Simulation summary

TaRhCoPt (Pmmm) / r2SCAN-L / DOS within ~0.2 eV of E_F: 0.329 states/eV per atom / mean Fermi speed: 3.954 10⁵ m/s / electron spin polarization in an energy window around E_F: -65.39 % / largest local spin magnetic moment μ_spin: 0.909 μ_B
In4SbTe3S (Cm, #8) / GGA-PBEsol / DOS within ~0.2 eV of E_F: 0.265 states/eV per atom
ordered Sn0.5Si2.5C (Pmm2, #25), shear strain of +1.8% between the [010] and [100] directions / LDA / DOS within ~0.2 eV of E_F: 0.288 states/eV per atom
Rh3Zn (Imm2, #44), +1.5% equibiaxial strain in (100), other strain components zero / r²SCAN / DOS within ~0.2 eV of E_F: 0.722 states/eV per atom / mean Fermi speed: 4.126 10⁵ m/s / ⟨σ_∥⟩ (tension positive): 7.751 GPa
Ta3MoN2 (P3m1, #156), -1.5% biaxial strain parallel to (0001) / HSE06 / DOS within ~0.2 eV of E_F: 0.435 states/eV per atom / strain energy: 6.279 meV atom⁻¹ / ⟨σ_∥⟩ (tension positive): -4.675 GPa
FeNi2Au (R-3m, #166) / r²SCAN / DOS within ~0.2 eV of E_F: 0.863 states/eV per atom / mean Fermi speed: 3.754 10⁵ m/s / electron spin polarization in an energy window around E_F: -67.64 % / largest local spin magnetic moment μ_spin: 3.108 μ_B
MgSc4Al5 (P4/mmm, #123), -1.5% biaxial strain parallel to (001) / GGA-PBEsol / DOS within ~0.2 eV of E_F: 0.637 states/eV per atom / strain energy: 1.714 meV atom⁻¹ / ⟨σ_∥⟩ (tension positive): -0.739 GPa
PuOs2Sn2 (I4/mmm) / GGA-PBEsol / DOS within ~0.2 eV of E_F: 2.183 states/eV per atom / electron spin polarization in an energy window around E_F: 67.02 % / largest local spin magnetic moment μ_spin: 5.175 μ_B
PdNi2In (P4/mmm, #123) / r2SCAN-L / DOS within ~0.2 eV of E_F: 0.836 states/eV per atom / mean Fermi speed: 2.786 10⁵ m/s / electron spin polarization in an energy window around E_F: -63.45 % / largest local spin magnetic moment μ_spin: 0.353 μ_B
MnPt2Ni3 (Pmmm), at 4 GPa / GGA-PBEsol / DOS within ~0.2 eV of E_F: 1.570 states/eV per atom / electron spin polarization in an energy window around E_F: 9.26 % / largest local spin magnetic moment μ_spin: 2.963 μ_B
In3As2Sb (P-3m1, #164), +1.2% strain applied along the [0001] axis / AM05 / DOS within ~0.2 eV of E_F: 0.481 states/eV per atom
Cd2Al3 (P-3m1) / r²SCAN / DOS within ~0.2 eV of E_F: 0.359 states/eV per atom
Pb2ZnSnTe4 (P4/mmm, #123) / LDA / DOS within ~0.2 eV of E_F: 0.230 states/eV per atom
YPd2Tl3 (P6/mmm, #191) / LDA / DOS within ~0.2 eV of E_F: 0.489 states/eV per atom
Hf5C4O (R-3m, #166) / GGA-PBEsol / DOS within ~0.2 eV of E_F: 0.273 states/eV per atom / G_VRH: 166.2 GPa / Young's modulus (Voigt–Reuss–Hill average): 403.9 GPa / C11: 473.6 GPa / C12: 110.9 GPa / C13: 132.1 GPa
NbNiGe (P4/nmm, #129) / r²SCAN / DOS within ~0.2 eV of E_F: 0.812 states/eV per atom
TiHfIn (P4/nmm, #129), lattice parameters set to ScHfIn values / WC / DOS within ~0.2 eV of E_F: 1.124 states/eV per atom
Ti2Al (Cmcm, #63) / GGA-PBEsol / DOS within ~0.2 eV of E_F: 0.931 states/eV per atom / G_VRH: 68.59 GPa / Young's modulus (Voigt–Reuss–Hill average): 172.9 GPa / Hill-averaged Poisson ratio: 0.260 / longitudinal wave velocity of the polycrystalline aggregate: 7.091 km s⁻¹ / speed of sound (shear waves, polycrystal): 4.038 km s⁻¹
ScCr4C4 (I4/m), +1% uniaxial strain along [110], other dimensions held / GGA-PBEsol / DOS within ~0.2 eV of E_F: 0.755 states/eV per atom / strain energy: 0.747 meV atom⁻¹ / stress along the uniaxial loading direction (positive for tension): 3.266 GPa
Sc3Pd2GaSn3 (P-6), on the lattice of Sc3Pd2Al3Ga / TM / DOS within ~0.2 eV of E_F: 0.373 states/eV per atom
Y3Zn4Al2 (C2/m, #12) / HISS / DOS within ~0.2 eV of E_F: 0.480 states/eV per atom
Ti2MoGa2 (P4/mbm, #127) / SCAN / DOS within ~0.2 eV of E_F: 0.617 states/eV per atom
Hf2VSi2Ge (Cmmm) / GGA-PBEsol / DOS within ~0.2 eV of E_F: 0.728 states/eV per atom
LuCoGe3 (I4mm, #107) / HISS / DOS within ~0.2 eV of E_F: 0.201 states/eV per atom
AuCu2AsSe4 (P-42m, #111) / MS-B86bl / DOS within ~0.2 eV of E_F: 0.664 states/eV per atom
Zr4NiGaN2 (P-6m2) / LDA / DOS within ~0.2 eV of E_F: 0.697 states/eV per atom
PtCo (R-3m, #166), lattice parameters set to PtRu values / GGA-PBEsol / DOS within ~0.2 eV of E_F: 1.125 states/eV per atom / mean Fermi speed: 3.815 10⁵ m/s / electron spin polarization in an energy window around E_F: -66.00 % / largest local spin magnetic moment μ_spin: 2.007 μ_B; vs observed: PtCo (P4/mmm): ordered moment = 1.7 μB (for Co, on a powder)
TaSi2 (C2/m, #12) / LDA / DOS within ~0.2 eV of E_F: 0.571 states/eV per atom
Y3RuSn3Ge2 (P-62m, #189) / v2-sregTM / DOS within ~0.2 eV of E_F: 0.540 states/eV per atom
CeRu2As2 (I4/mmm) / PBEsol+SOC / DOS within ~0.2 eV of E_F: 1.347 states/eV per atom / largest local spin magnetic moment μ_spin: 0.422 μ_B / maximum absolute local orbital moment: 0.355 μ_B
TiCu7 (Fm-3m, #225) / r²SCAN / DOS within ~0.2 eV of E_F: 0.672 states/eV per atom / electron spin polarization in an energy window around E_F: 56.99 % / largest local spin magnetic moment μ_spin: 0.730 μ_B
WGe2 (I4/mmm), +1.2% biaxial strain in the (110) plane / r²SCAN / DOS within ~0.2 eV of E_F: 0.235 states/eV per atom / mean Fermi speed: 4.595 10⁵ m/s / strain energy: 6.244 meV atom⁻¹ / ⟨σ_∥⟩ (tension positive): 5.287 GPa